Computed values

Calculations on InAlN2 in P3m1 (+1% biaxial strain in the (0001) plane, other dimensions held) with DFT-PBEsol (remark: without LO-TO splitting) yield a maximum zone-center phonon frequency (no LO-TO splitting) of 690 cm^-1.
With DFT-PBEsol, we obtain for hcp hafnium metal in #194 (remark: without LO-TO splitting) a maximum zone-center phonon frequency (no LO-TO splitting) of 104 cm^-1.
Calculations on VHfCo$_{4}$Si$_{4}$ in #65 with PET-OMat-S (machine-learned potential) (remark: without LO-TO splitting) yield a maximum zone-center phonon frequency (no LO-TO splitting) of 530 cm^-1.
With PET-OMAD-S (machine-learned potential), we obtain for GaInBSb$_{3}$ in #156 (remark: without LO-TO splitting) a maximum zone-center phonon frequency (no LO-TO splitting) of 529 cm^-1.
With DFT-PBEsol, we obtain for ε-titanium(II) hydride in #139 (biaxially strained by +1.6% in the (001) plane) (remark: without LO-TO splitting) a maximum zone-center phonon frequency (no LO-TO splitting) of 1374 cm^-1.
Calculations on rock-salt LaP in Fm-3m with DFT-PBE (remark: without LO-TO splitting) yield a maximum zone-center phonon frequency (no LO-TO splitting) of 155 cm^-1.
With PET-OMat-S (machine-learned potential), we obtain for WZrMn$_{2}$O$_{8}$ in #38 (remark: without LO-TO splitting) a maximum zone-center phonon frequency (no LO-TO splitting) of 891 cm^-1.
With MACE-MPA-0 (machine-learned potential), we obtain for TiBiO$_{3}$ in #167 (remark: without LO-TO splitting) a maximum zone-center phonon frequency (no LO-TO splitting) of 522 cm^-1.
With PET-MAD-S 1.6+D3(BJ) (machine-learned potential), we obtain for Li2CuSb in F-43m (+2% biaxial strain in the (001) plane, other dimensions held) (remark: without LO-TO splitting) a maximum zone-center phonon frequency (no LO-TO splitting) of 350 cm^-1.
Calculations on B$_{4}$P$_{2}$AsSb in #8 with MACE-MPA-0 (machine-learned potential) (remark: without LO-TO splitting) yield a maximum zone-center phonon frequency (no LO-TO splitting) of 571 cm^-1.
Calculations on TiSiC$_{2}$ in #115 with DFT-PBE (remark: without LO-TO splitting) yield a maximum zone-center phonon frequency (no LO-TO splitting) of 748 cm^-1.
Calculations on CoMnB$_{8}$ in #10 with SevenNet-l3i5 (machine-learned potential) (remark: without LO-TO splitting) yield a maximum zone-center phonon frequency (no LO-TO splitting) of 874 cm^-1.
Calculations on Zn2SeTe in R3m with CHGNet 0.3.0 (machine-learned potential) (remark: without LO-TO splitting) yield a maximum zone-center phonon frequency (no LO-TO splitting) of 166 cm^-1.
Calculations on AlNbO$_{4}$ (aluminum orthoniobate) in #30 with AM05 (remark: without LO-TO splitting) yield a maximum zone-center phonon frequency (no LO-TO splitting) of 867 cm^-1.
Calculations on Zn$_{3}$Be$_{3}$SSe$_{5}$ in #156 with PET-OMAD-S (machine-learned potential) (remark: without LO-TO splitting) yield a maximum zone-center phonon frequency (no LO-TO splitting) of 541 cm^-1.
Calculations on Ge (germanium) in #194 with DFT-PBEsol (remark: without LO-TO splitting) yield a maximum zone-center phonon frequency (no LO-TO splitting) of 112 cm^-1. As measured, Ge (diamond, Fd-3m) has a highest zone-centre phonon of 300.7 cm⁻¹ (single crystal, 298 K, Raman scattering).
Calculations on TiSi (titanium monosilicide) in #65 (ε_[010] = +2%, uniaxial) with DFT-PBE (remark: without LO-TO splitting) yield a maximum zone-center phonon frequency (no LO-TO splitting) of 351 cm^-1.
Calculations on CdCaBr$_{4}$ in #10 (ε_[001] = +3%, uniaxial) with PBE+D3(BJ) (remark: without LO-TO splitting) yield a maximum zone-center phonon frequency (no LO-TO splitting) of 224 cm^-1.
With DFT-PBE, we obtain for Al3GaO6 in Cm (+4.5% biaxial strain in the (010) plane) (remark: without LO-TO splitting) a maximum zone-center phonon frequency (no LO-TO splitting) of 731 cm^-1.
Calculations on layered hexagonal scandium(III) nitride with DFT-PBE (remark: without LO-TO splitting) yield a maximum zone-center phonon frequency (no LO-TO splitting) of 496 cm^-1. Experiment gives ScN (Fm-3m) a highest zone-centre phonon of 340.7 cm⁻¹ (film, spectroscopic ellipsometry).
With SevenNet-l3i5 (machine-learned potential), we obtain for ordered Sn$_{1.5}$Ge$_{1.5}$N$_{4}$ in #146 (remark: without LO-TO splitting) a maximum zone-center phonon frequency (no LO-TO splitting) of 757 cm^-1.
With DFT-PBE, we obtain for GaN (gallium mononitride) (remark: without LO-TO splitting) a maximum zone-center phonon frequency (no LO-TO splitting) of 653 cm^-1. In experiments on GaN (P63mc), the highest zone-centre phonon is 692 cm⁻¹ (300 K, inelastic x-ray scattering).
Calculations on zinc-blende BP in F-43m (+0.75% biaxial strain in the (001) plane) with GFN1-xTB (tight binding) (remark: without LO-TO splitting) yield a maximum zone-center phonon frequency (no LO-TO splitting) of 775 cm^-1. Measurements on unstrained BP (zinc blende, F-43m) find a highest zone-centre phonon of 794 cm⁻¹ (300 K, Raman scattering).
Calculations on Y2PtZn in P4/mmm (+1% biaxial strain in the (001) plane, other dimensions held) with DFT (r2SCAN) (remark: without LO-TO splitting) yield a maximum zone-center phonon frequency (no LO-TO splitting) of 185 cm^-1.